| formula | space group | functional | formation energy per atom [eV per atom] | experiment |
|---|---|---|---|---|
| Heusler Co₂MnSi | Fm-3m | DFT-LDA | -0.43 | formation enthalpy = -169 kJ/mol (at 298 K, by direct synthesis calorimetry) |